Simulation summary

Task: estimate the r²SCANh result for zinc blende gallium arsenide (remark: without LO-TO splitting).
Answer: maximum zone-center phonon frequency (no LO-TO splitting) 269 cm⁻¹
In experiments on it, the highest zone-centre phonon is 268.2 cm⁻¹ (far-infrared ellipsometry).

Task: estimate the LDA result for zinc blende aluminum antimonide (remark: without LO-TO splitting).
Answer: maximum zone-center phonon frequency (no LO-TO splitting) 316 cm⁻¹
Experimentally, it has a highest zone-centre phonon of 319 cm⁻¹ (infrared reststrahlen reflectivity).

Task: estimate the MS2 result for rock-salt PbSe [Fm-3m] (remark: without LO-TO splitting).
Answer: maximum zone-center phonon frequency (no LO-TO splitting) 48 cm⁻¹
Experimentally, it has a zone-centre TO phonon of 44 cm⁻¹ (NaCl type, 77 K).

Task: estimate the revPBE result for Nb2CAs MAX phase (remark: without LO-TO splitting).
Answer: maximum zone-center phonon frequency (no LO-TO splitting) 592 cm⁻¹

Q: What does HSE06 give for antifluorite magnesium silicide (remark: without LO-TO splitting)?
A: The maximum zone-center phonon frequency (no LO-TO splitting) is 282 cm⁻¹.
Experiment gives it a highest zone-centre phonon of 266.9 cm⁻¹ (300 K, infrared-active TO mode).

Task: estimate the r²SCANh result for AlN [F-43m] (remark: without LO-TO splitting).
Answer: maximum zone-center phonon frequency (no LO-TO splitting) 670 cm⁻¹
When AlN (F-43m) is measured, the highest zone-centre phonon is 646 cm⁻¹ (film, infrared spectroscopic ellipsometry).

Task: estimate the vdW-DF3-opt2 result for spinel ZnGa2O4 [Fd-3m] (remark: without LO-TO splitting).
Answer: maximum zone-center phonon frequency (no LO-TO splitting) 675 cm⁻¹
In the lab, it shows a highest zone-centre phonon of 714 cm⁻¹ (Raman).

Task: estimate the r²SCANh result for orthorhombic palladium diselenide (remark: without LO-TO splitting).
Answer: maximum zone-center phonon frequency (no LO-TO splitting) 278 cm⁻¹
In the lab, it shows a highest zone-centre phonon of 271.5 cm⁻¹ (orthorhombic puckered pentagonal layered, 300 K, Raman).

Task: estimate the HSE06 result for NaCl-type lanthanum monosulfide (remark: without LO-TO splitting).
Answer: maximum zone-center phonon frequency (no LO-TO splitting) 264 cm⁻¹

Q: What does r²SCAN give for 2H-tin disulfide [#164] (remark: without LO-TO splitting)?
A: The maximum zone-center phonon frequency (no LO-TO splitting) is 345 cm⁻¹.
Experiment gives SnS2 (P-3m1) a highest zone-centre phonon of 339 cm⁻¹ (single crystal, room-temperature far-infrared reflectivity).

Q: What does r²SCAN+D3 give for cubic SrF2 [Fm-3m] (remark: without LO-TO splitting)?
A: The maximum zone-center phonon frequency (no LO-TO splitting) is 293 cm⁻¹.
When SrF2 (Fm-3m) is measured, the highest zone-centre phonon is 383 cm⁻¹ (fluorite, 300 K).

Q: What does MS2 give for brucite magnesium hydroxide (remark: without LO-TO splitting)?
A: The maximum zone-center phonon frequency (no LO-TO splitting) is 3774 cm⁻¹.
Measurements on it find a highest zone-centre phonon of 3698 cm⁻¹ (brucite, A2u O-H stretch, IR-active).

Task: estimate the B3LYP result for ceria (CeO2) (remark: without LO-TO splitting).
Answer: maximum zone-center phonon frequency (no LO-TO splitting) 437 cm⁻¹
Measurements on it find a highest zone-centre phonon of 464 cm⁻¹ (cubic fluorite, ceramic, 300 K, Raman scattering).

Task: estimate the LDA result for Ta2AlC MAX phase [#194] (remark: without LO-TO splitting).
Answer: maximum zone-center phonon frequency (no LO-TO splitting) 691 cm⁻¹

Task: estimate the vdW-DF-cx result for Ti3GeC2 MAX phase (remark: without LO-TO splitting).
Answer: maximum zone-center phonon frequency (no LO-TO splitting) 676 cm⁻¹
When it is measured, the highest zone-centre phonon is 664 cm⁻¹ (highest Raman-active mode, A1g, Raman spectroscopy).

Task: estimate the BEEF-vdW result for Ta3N5 [Cmcm] (remark: without LO-TO splitting).
Answer: maximum zone-center phonon frequency (no LO-TO splitting) 865 cm⁻¹
Measurements on Ta3N5 (orthorhombic Ta3N5, Cmcm) find a highest zone-centre phonon of 910 cm⁻¹ (film, 300 K, Raman spectroscopy).